scrutinyite-type stannic oxide, (001) face, 10.6-Å-thick slab by PW91 -> computed band gap 0.5 eV; vs experiment: SnO2 (Pbcn): band gap = 3.74 eV (film, optical transmission)
4H-niobium diselenide by PBE+D3(BJ) (remark: doubtful) -> density of states within about 0.4 eV of the Fermi level 0.703 states/eV per atom
D019 ZrNi3 (space group P63/mmc) by DFT (r2SCAN) -> density of states within about 0.4 eV of the Fermi level 0.336 states/eV per atom
marshite (copper iodide), neutral vacancy on the I sublattice (V_I), copper-rich, 32 atoms/cell by DFT (PBEsol) -> formation energy 2.1 eV
MnNiF₄ (manganese nickel fluoride) (space group Cmmm), neutral vacancy on the F sublattice (V_F) (next to 2 Mn and 1 Ni), 24-atom host supercell by DFT (PBEsol) -> mean outward shift of the defect site's first shell of neighbours -0.156 Å, largest shift of a host atom 0.323 Å
ordered Ge₀.₂₅Si₀.₇₅O₂ (space group Immm), Ag-on-Si substitution (Ag_Si) (site 2 of 2), substitution level 1/9 by DFT (r2SCAN) (remark: doubtful: it includes the strain energy of another functional's geometry) -> substitution energy 11.0 eV
Al₂AsGa₂Sb₃ (space group Pm), neutral Ga antisite on the Sb site (Ga_Sb) (site 1 of 3), 32-atom supercell, elemental reference states by DFT (r2SCAN) (remark: doubtful) -> formation energy 1.8 eV
BiS₄Sb₅Te₅ (space group P1) by PBE+D3(BJ) -> computed gap between filled and empty levels 0.178 eV
bismuth (Bi), (112̄0)-oriented slab, thickness of about 9 Å, with substitution of the outermost Bi by Sn by PBE+SOC -> density of states within about 0.2 eV of the Fermi level 0.650 states/eV per atom
ordered NiGe₀.₅Si₀.₅ (space group Pmm2) by DFT (PBE) -> lattice constant a 2.568 Å, lattice constant b 3.598 Å, lattice constant c 5.970 Å
rutile GeO2 (space group P42/mnm), (001) surface, 5.8 Å film by PBEsol+D3(BJ) -> ionization energy 8.1 eV
copper(II) oxide (CuO) (space group P4₂/mmc), (101) face, 7.7-Å-thick slab by DFT (PBE) -> work function 5.4 eV; vs experiment: CuO (tenorite, C2/c): work function = 5.3 eV